Computed values

a Pourbaix diagram (r2SCAN, with tabulated energies of ions and oxides) run on Fe24AsSe3S20 (Cmm2) finished: maximum fraction of atoms other than O and H dissolved or released as gas at pH 0 between −0.2 and 0.2 V = 98 %, Pilling–Bedworth ratio for the O-containing solids formed at the material's least stable point from −0.2 to 0.2 V at pH 0 = 0.00, maximum Pourbaix decomposition energy at pH 0 from −0.2 to 0.2 V = 0.45 eV per atom
a Pourbaix diagram (r2SCAN, with tabulated energies of ions and oxides) run on CoSe2 (Pnma) finished: maximum fraction of atoms other than O and H dissolved or released as gas at pH 0 between −0.2 and 0.2 V = 100 %, Pilling–Bedworth ratio for the O-containing solids formed at the material's least stable point from −0.2 to 0.2 V at pH 0 = 0.00, maximum Pourbaix decomposition energy at pH 0 from −0.2 to 0.2 V = 0.25 eV per atom